Calculations on In$_2$GaNSb$_2$ (P$\bar{4}$m2) with DFT (PBEsol) yield a computed VBM–CBM gap of 0.00 eV.
With r2SCAN+D4+SOC, we obtain for Ga$_2$AlAs$_3$ (gallium aluminum arsenide) (C222$_1$) a computed VBM–CBM gap of 1.37 eV.
Calculations on the Hf-Ti-Pt-W compound HfTiPt$_2$W$_2$ (Imm2) with HSE03 (remark: without LO-TO splitting) yield a maximum zone-center phonon frequency (no LO-TO splitting) of 257 cm-1.
Calculations on TiSe$_2$ (titanium selenide) (R3m) with DFT-LDA yield an electronic density of states near the Fermi level (within about 0.2 eV) of 0.605 states/eV per atom and a Fermi-surface average of v$_F$ of 2.185 10⁵ m/s.
With MACE-MPA-0 (machine-learned potential), we obtain for the Pt-Pd-Li-Cu compound Pt$_4$Pd$_6$LiCu (I4/mmm) a volume per atom of 14.9 Å³/atom.
Calculations on La$_3$PS$_2$ (Immm) with SevenNet-l3i5 (machine-learned potential) yield a bulk modulus of 72 GPa.
With r2SCAN meta-GGA, we obtain for FrRb3I4 (Cmmm) a volume per atom of 53.7 Å³/atom.
Calculations on Bi$_2$Ti$_4$O$_{11}$ (bismuth titanium oxide) (C2/m) (-2% biaxial strain in the (001) plane) with PET-OMat-S (machine-learned potential) yield an E(ε) − E(0) of 7.934 meV per atom and a mean biaxial stress (tension positive) of -5.103 GPa.
Calculations on WRu$_2$Ge (tungsten ruthenium germanide) (P4/mmm) with optB86b-vdW yield a volume per atom of 14.2 Å³/atom.
Calculations on the Nb-Mo-Ru-Ag compound Nb$_2$MoRu$_4$Ag (P4/mmm) with BEEF-vdW yield a volume per atom of 15.7 Å³/atom.
In the lab, MgGeO3 (R-3) shows a volume of 9.67 Å³/atom (diffraction). With PET-OMat-S (machine-learned potential), we obtain for ilmenite-type MgGeO3 (R-3) a volume per atom of 10.1 Å³/atom.
With SevenNet-0+D3(BJ) (machine-learned potential), we obtain for Ba$_2$CN$_2$BrCl (Cm) a polycrystalline shear wave velocity of 1.481 km s⁻¹ and a θ$_D$ from the mean sound velocity of 168.4 K.